First-principles data

In the lab, Ga2O3 (corundum, R-3c) shows a highest zone-centre phonon of 686.7 cm⁻¹ (film, Raman scattering). We ran r2SCAN meta-GGA on α-Ga2O3 (space group R-3c) (remark: without LO-TO splitting) and found that its ω_max(Γ) is 700 cm-1.
When K2CuSb (space group Cmcm) is calculated with TASK, the electron effective mass is 0.49 m0.
We ran SevenNet-0 (machine-learned potential) on HfSnZr2O6S2 (space group Fmm2) (remark: doubtful: it relaxed to a cell whose proportions differ from the given one's by over 8%) and found that its atomic volume is 15.7 Å^3/atom.
We ran DFT (PBEsol) on Ba2ZrSnO6 (space group P4/mmm) (under biaxial strain of -2.4% in the (001) plane) and found that its static dielectric constant ε_0 is 35.5.
We ran PET-MAD-S 1.6 (machine-learned potential) on Sr2NbTiO6 (space group P4/mmm) (+0.8% axial strain in the [001] direction) and found that its strain-induced change in total energy is 0.679 meV per atom and its uniaxial tensile stress (negative in compression) is 2.183 GPa.
When TaW4Mo3 (space group Cmmm) is calculated with DFT (PBEsol), the density of states N(E) averaged over approximately E_F ± 0.2 eV is 0.457 states/eV per atom.
We ran mBJ on TiSi4C5 (space group R3m) (+2% (0001) biaxial strain, out-of-plane dimension fixed) (remark: doubtful) and found that its direction-averaged hole mass m_h (harmonic mean) is 1.742 m0.
We ran r2SCAN meta-GGA on CuPt-ordered In2PAs (space group R3m) and found that its atomic volume is 27.1 Å^3/atom.
In experiments on Li5SbO5 (C2/m), the volume is 9.64 Å³/atom (diffraction). When Li5SbO5 (space group C2/m) is calculated with PET-OMat-S (machine-learned potential), the atomic volume is 10.0 Å^3/atom.
In experiments on unstrained Fe (γ (fcc), Fm-3m), the ordered moment is 0.7 μB (for Fe, approximate, metastable γ-Fe at low temperature). We ran DFT (PBE) on iron (Fe) (space group I4/mmm) (under biaxial strain of -1.5% in the (001) plane) and found that its density of states N(E) averaged over approximately E_F ± 0.4 eV is 1.175 states/eV per atom, its highest spin magnetic moment among all atomic sites is 1.591 μB, its strain-induced change in total energy is 7.810 meV per atom and its average in-plane stress (tensile positive) is -7.772 GPa.
We ran DFT (PBE) on Pb5Hg3S4Se4 (space group R3m) and found that its formation energy is -0.30 eV per atom.
We ran EAM (force field) on Pt4CuAl10 (space group I4/mmm) (+2.4% uniaxial deformation along [110], cell otherwise fixed) and found that its strain-induced change in total energy is 3.004 meV per atom and its uniaxial tensile stress (negative in compression) is 2.142 GPa.
When Cd2AuAg (space group Fm-3m) (on the lattice of Mg2AuAg) is calculated with DFT (PBE), the density of states N(E) averaged over approximately E_F ± 0.2 eV is 0.230 states/eV per atom and the ⟨v_F⟩ is 15.06 10⁵ m/s.
We ran RPBE on CoNiO2 (space group R-3m) and found that its density of states N(E) averaged over approximately E_F ± 0.2 eV is 0.720 states/eV per atom, its ⟨v_F⟩ is 1.184 10⁵ m/s, its near-E_F spin polarization is -99.93 % and its highest spin magnetic moment among all atomic sites is 2.443 μB.
When TiTa2Nb5C4 (space group P3m1) is calculated with DFT (PBEsol), the atomic volume is 13.6 Å^3/atom.
We ran PBE+U on Ge2Mn2O5 (space group P-3m1) and found that its density of states N(E) averaged over approximately E_F ± 0.2 eV is 0.280 states/eV per atom, its near-E_F spin polarization is 51.96 % and its highest spin magnetic moment among all atomic sites is 3.322 μB.
When cubic Laves phase TiCo2 is calculated with DFT (PBE) (remark: doubtful: the average over energy may be far from the value at the Fermi level itself, and can even change the other way), the density of states N(E) averaged over approximately E_F ± 0.2 eV is 1.386 states/eV per atom and the near-E_F spin polarization is -26.92 %.
We ran DFT (PBEsol) on Al4NAs3 (space group Pmm2) and found that its polycrystalline shear wave velocity is 3.449 km s⁻¹ and its θ_D from elastic constants is 428.7 K.
When Fe3Co8Pd (space group P2/m) (under biaxial strain of -1% in the (010) plane) is calculated with DFT (PBEsol), the cell parameter a is 4.952 Å, the unit cell dimension b is 3.559 Å, the lattice parameter c is 7.824 Å, the volumetric mass density is 9.462 g/cm³, the avg. NN distance r_NN is 2.417 Å and the shortest Pd–neighbor distance in the first coordination shell is 2.476 Å.
We ran PBE+D3(BJ) on TaMoS4 (space group P-6m2) (under biaxial strain of -1% in the (0001) plane) and found that its calculated electronic band gap is 0.00 eV.
When In2Ga5P2Sb5 (space group Cm) is calculated with DFT (PBEsol), the cell parameter a is 18.47 Å, the unit cell dimension b is 4.264 Å, the lattice parameter c is 10.47 Å, the volumetric mass density is 5.405 g/cm³, the avg. NN distance r_NN is 2.535 Å and the β (conventional cell) is 111.5 °.
When Ag5CuSn2 (space group Pmm2) (under biaxial strain of -1% in the (100) plane) is calculated with DFT (PBE), the density of states N(E) averaged over approximately E_F ± 0.2 eV is 0.252 states/eV per atom, the strain-induced change in total energy is 1.060 meV per atom and the average in-plane stress (tensile positive) is -1.025 GPa.
When PbTiBr6 (space group P312) is calculated with SevenNet-l3i5+D3(BJ) (machine-learned potential), the arithmetic mean of the Voigt and Reuss shear moduli is 3.74 GPa, the aggregate Young's modulus Y (VRH) is 10.19 GPa, the elastic stiffness c11 is 20.99 GPa, the elastic stiffness c12 is 12.81 GPa, the elastic stiffness c13 is 5.52 GPa and the elastic stiffness c33 is 21.67 GPa.
We ran rigid-ion Morse (force field) on K2NiF4-type Ca2SiO4 (space group I4/mmm) and found that its ΔE (vs. Pnma phase) is 61.39 meV per atom.
We ran DFT (PBEsol) on TlGaTeSe (space group Ama2) (remark: doubtful: the gap is so narrow that the bands may be inverted) and found that its direction-averaged hole mass m_h (harmonic mean) is 0.408 m0.
We ran rev-vdW-DF2 on NiAs-type platinum monobismuthide and found that its density of states N(E) averaged over approximately E_F ± 0.2 eV is 0.486 states/eV per atom and its ⟨v_F⟩ is 8.710 10⁵ m/s.
When GaSc5N6 (space group P-6m2) (+3% uniaxial strain along [0001]) is calculated with HSE06 hybrid DFT, the calculated E_g (direct) is 2.286 eV.
When WMo3S8 (space group Pmm2) is calculated with GFN1-xTB (tight binding) (remark: doubtful: it relaxed to a cell whose proportions differ from the given one's by over 8%), the electron effective mass is 0.83 m0.
When a two-dimensional (2D) nanosheet of TiSnS4 is calculated with DFT-LDA, the density of states N(E) averaged over approximately E_F ± 0.2 eV is 0.162 states/eV per atom.
We ran DFT (PBE) on Cu2GaAlO4 (space group P-6m2) and found that its atomic volume is 10.8 Å^3/atom.
When InGa2NAs2 (space group P3m1) is calculated with DFT-LDA, the formation energy is -0.05 eV per atom.
As measured, Ni6BSi2 (P-62m) has a = 6.105, c = 2.895 Å (diffraction). We ran DFT (PBEsol) on Ni6BSi2 (space group P-62m) and found that its cell parameter a is 6.078 Å, its lattice parameter c is 2.805 Å, its volumetric mass density is 7.758 g/cm³, its avg. NN distance r_NN is 2.212 Å, its shortest Ni–neighbor distance in the first coordination shell is 2.048 Å and its longest Ni bond length in the first coordination shell is 2.805 Å.